[PBEsol] (110)-oriented tetragonal In₂GeS surface in I-42d, 4.2-Å-thick slab: computed band gap = 1.34 eV
[HSE03] (010)-oriented monoclinic Pb₄SnS₄Se surface in Cm, 4.2-Å-thick slab: computed band gap = 2.02 eV
[SG4] (10-10)-oriented trigonal Sc₃Pd₂Ni surface in P-3m1, 3.9-Å-thick slab: computed band gap = 0.00 eV
[HISS] Au2Ag8In in C2/m, (001) surface, 12.5 Å film: computed band gap = 0.00 eV
[PBEsol] triclinic Ti₃Rh₃Pt₃CuPd₂ in P-1: computed band gap = 0.00 eV
[HISS] hexagonal Cu₃Sn in P6₃/mmc: computed band gap = 0.00 eV [lab value: Cu3Sn (Cmcm): band gap 0 eV (metallic, no gap)]
[HSE06] monoclinic SrY₂F₈ in C2/m: computed band gap = 9.41 eV
[HSE06] (110)-oriented tetragonal MgLa₂Al surface in P4/mmm, 8.0-Å-thick slab: computed band gap = 0.00 eV
[HSE06] (110)-oriented orthorhombic ZrRuIn surface in Cmcm, 8.1-Å-thick slab: computed band gap = 0.00 eV
[HSE12s] (001)-oriented scheelite-type gadolinium vanadate surface, 5.6-Å-thick slab: computed band gap = 5.05 eV
[HSE12s] (110)-oriented orthorhombic Rb₂Co₂NiS₄ surface in Fmmm, 9.8-Å-thick slab: computed band gap = 1.60 eV
[WC] (010)-oriented orthorhombic ordered Mg₀.₅Cd₀.₅S surface in Pmmn, 10.6-Å-thick slab: computed band gap = 1.36 eV
[HISS] (101)-oriented tetragonal TiAu₂ surface in I4/mmm, 15.8-Å-thick slab: computed band gap = 0.00 eV
[SG4] rhombohedral chrome carbide (Cr₃C₂) in R-3c, (0001) surface plane, 9.1-Å-thick slab: computed band gap = 0.00 eV [lab value: bulk Cr3C2 (Pnma): band gap 0 eV (metallic, no gap)]
[HSE06] Cs2Ge3Te5 in C2/m, (010) surface, 4.3 Å film: computed band gap = 1.10 eV
[HSE06] (110)-oriented cubic MgMnAu₂ surface in Fm-3m, 9.0-Å-thick slab: computed band gap = 0.00 eV